Simulation summary

PET-OMat-S (machine-learned potential) run on FeRuLu2Si2 (P-4m2, #115) finished: K_0 = 104 GPa
MACE-MPA-0 (machine-learned potential) run on TaScO2 (Pnnm, #58), +1% biaxial strain in the (100) plane (remark: doubtful: it relaxed to a cell whose proportions differ from the given one's by over 8%) finished: total energy per atom referenced to zero strain = 2.557 meV/atom, average in-plane stress (σ_xx + σ_yy)/2 (tensile > 0) = 3.493 GPa
GFN1-xTB (tight binding) run on Mo3TaSe8 (Imm2, #44), -0.5% biaxial strain in the (010) plane finished: density of states N(E) averaged over approximately E_F ± 0.4 eV = 0.308 states/eV per atom, total energy per atom referenced to zero strain = 0.478 meV/atom, average in-plane stress (σ_xx + σ_yy)/2 (tensile > 0) = -0.834 GPa
DFT-r2SCAN run on SiSn (P3m1, #156) (remark: doubtful: it includes the strain energy of another functional's geometry) finished: formation energy per atom = 0.20 eV/atom
DFT-PBE run on Sn3InAu (Cc, #9), -1.5% uniaxial strain along [001], other dimensions held finished: density of states N(E) averaged over approximately E_F ± 0.2 eV = 0.403 states/eV per atom, total energy per atom referenced to zero strain = 1.545 meV/atom, uniaxial normal stress (compression negative) = -1.192 GPa
DFT-PBE run on NiPdPtFe (P2/m, #10) finished: magnetic moment per atom = 1.14 μB per atom
DFT (LDA) run on tetragonal VPbO3, spins alternating (001) planes (remark: doubtful: it includes the strain energy of another functional's geometry) finished: ΔE with respect to the FM-initialized state = 24.42 meV per V atom
DFT-HSE06 run on hafnium(IV) sulfide, 2D form, +0.75% biaxial strain in its plane finished: theoretical band gap = 2.12 eV
LAK run on GaAlSb2 (F-43m) (remark: doubtful: it includes the strain energy of another functional's geometry) finished: formation energy per atom = -0.23 eV/atom
DFT-PBEsol run on Cu3InS3 (R-3, #148) finished: mean atomic volume = 17.1 A^3/atom
DFT-PBE run on HfSi2O6 (C222, #21) finished: mean atomic volume = 17.2 A^3/atom
DFT-PBEsol run on GaB6P7 (R3m) finished: formation energy per atom = -0.32 eV/atom
DFT-PBE run on Mn12Tm4Ge (Im-3m, #229) finished: formation energy per atom = 0.15 eV/atom
DFT-PBEsol run on Nb2Se5 (C2/m, #12) finished: average first-shell bond length around the Se site = 2.514 Å
DFT-PBEsol run on Nb4C3Si (P63/mmc, #194), -2% uniaxial strain along [0001] finished: theoretical band gap = 0.00 eV
DFT-PBE run on NiCoFe2B4 (Pm, #6) finished: density of states N(E) averaged over approximately E_F ± 0.2 eV = 0.465 states/eV per atom, spin polarisation in the vicinity of the Fermi level = -57.02 %, maximum site-projected spin moment = 0.898 Bohr magnetons
DFT-PBEsol run on beta-quartz silicon(IV) oxide, -2.4% biaxial strain in the (10-10) plane finished: mean atomic volume = 13.7 A^3/atom [observed: unstrained SiO2 (P6222): volume = 13.23 Å³/atom (diffraction)]
GFN1-xTB (tight binding) run on MoW3S8 (Pmm2, #25), -1% biaxial strain in the (010) plane finished: mean atomic volume = 16.9 A^3/atom
DFT-PBEsol run on Au2Na (Fd-3m), on the lattice of Au2Bi finished: density of states N(E) averaged over approximately E_F ± 0.2 eV = 0.242 states/eV per atom, Hill shear modulus = 24.45 GPa, polycrystalline Young's modulus (Hill) = 65.07 GPa, elastic constant C11 = 87.93 GPa, elastic constant C12 = 51.91 GPa, elastic constant C44 = 30.01 GPa
DFT-PBEsol run on Pb2HfZrO6 (P4mm), -1% biaxial strain in the (100) plane finished: total energy per atom referenced to zero strain = 2.781 meV/atom, average in-plane stress (σ_xx + σ_yy)/2 (tensile > 0) = -3.047 GPa
DFT-PBE run on SnSrS3 (R3m, #160) finished: unit cell dimension a = 4.074 Å, unit cell dimension c = 25.75 Å, theoretical density = 4.071 g/cc, average distance from each atom to its closest neighbor = 2.764 Å, smallest first-neighbour distance of tin = 2.660 Å, d_max from Sn to its first coordination shell = 2.864 Å
WC run on GeSi7 (Amm2), -0.5% uniaxial strain along [001] finished: theoretical E_g (direct) = 0.697 eV
PET-MAD-S 1.6 (machine-learned potential) run on CoCu3Al8 (C2) finished: mean atomic volume = 14.2 A^3/atom
DFT-r2SCAN run on Hf2MoN3 (P-3m1) finished: density of states N(E) averaged over approximately E_F ± 0.2 eV = 0.435 states/eV per atom